Compound; Space group; lab value; Method; Result
Au2S; P21/m; Au2S (Pn-3m): volume 21.09 Å³/atom (diffraction); DFT-PBEsol; volume 20.6 Å³ per atom
Y5LaN6; C2/m; -; HISS; theoretical smallest direct gap 1.802 eV